Calculations on Al₂Ru [I4/mmm] with revPBE yield a formation energy of -0.65 eV per atom. Calculations on SnPbSTe [C2/m] (+0.5% axial strain in the [010] direction) with PBE yield a longest distance from Sn to its first shell of neighbours of 3.224 Å and a mean transverse strain of -0.165 %. With PBEsol, we obtain for HgZn4S3Se2 [Cm] (+2% biaxial strain in the (0001) plane, other dimensions held) an energy relative to the unstrained cell of 7.361 meV/atom and a mean in-plane stress, positive in tension of 2.790 GPa. Calculations on Cd₂PF [R3̄m] (at 5 GPa) with PBEsol yield a theoretical band gap of 0.00 eV. Calculations on ordered Mg₀.₂Hg₀.₈Se [I4̄m2] with PBE yield a formation energy of -0.41 eV per atom. With HSE06, we obtain for a two-dimensional (2D) nanosheet of ZrSSe (lattice fixed to that of SnSSe) a theoretical smallest direct gap of 1.504 eV. Calculations on hexagonal epsilon-NbN (P63/mmc (form 1) before relaxation) with LDA yield a density of states within about 0.2 eV of the Fermi level of 0.687 states/eV per atom. Calculations on Sr₂NI [R3̄m] with PBEsol (remark: without LO-TO splitting) yield a highest zone-center phonon frequency of 351 cm⁻¹. Calculations on V₄MoC₅ [R3̄m] (at 8 GPa) with PBEsol yield a lattice constant a of 2.921 Å, a lattice constant c of 35.87 Å, a density of 6.762 g/cm³, a mean distance to the nearest neighbour of 2.058 Å and a mean distance from the C site to its 6 nearest neighbours of 2.068 Å. Calculations on MgZnSe2 [P3m1] (+1.6% biaxial strain in the (0001) plane, other dimensions held) with PET-OMAD-S+D3(BJ) (machine-learned potential) yield a lowest optical phonon at the zone centre (negative if imaginary) of 47.92 cm⁻¹. Calculations on Al₃GaIn₂P₆ [P4̄m2] ((110)-plane biaxial strain: -3%, cell clamped out of plane) with r²SCAN yield a hole mass (harmonic mean over directions) of 0.297 m_e, an energy relative to the unstrained cell of 24.47 meV/atom and a mean in-plane stress, positive in tension of -6.295 GPa. Calculations on TiSrO₃ [R3m] with PBEsol yield a volume of 11.9 Å³ per atom. Experiment gives TiSrO3 (Pm-3m) a volume of 11.91 Å³/atom (diffraction). With PBE, we obtain for rock-salt AgCl [Fm-3m] a volume of 22.1 Å³ per atom. Experimentally, it has a volume of 21.33 Å³/atom (diffraction). With PBE, we obtain for MnP-type PdSi [Pnma] ((001)-plane biaxial strain: -0.75%) a theoretical band gap of 0.00 eV. Experiment gives unstrained PdSi (B31, Pnma) a band gap of 0 eV (a metal, no gap). With PBEsol, we obtain for Y2PCl3 [P4/mmm] (-1.5% biaxial strain in the (100) plane) a density of states within about 0.2 eV of the Fermi level of 0.234 states/eV per atom, an energy relative to the unstrained cell of 7.550 meV/atom and a mean in-plane stress, positive in tension of -2.825 GPa. With PBE+D3(BJ), we obtain for VSe₂ [P3̄m1] ((0001)-plane biaxial strain: +0.75%) a density of states within about 0.4 eV of the Fermi level of 0.640 states/eV per atom, a largest spin moment on one atom of 0.452 μB, an energy relative to the unstrained cell of 0.756 meV/atom and a mean in-plane stress, positive in tension of 0.986 GPa.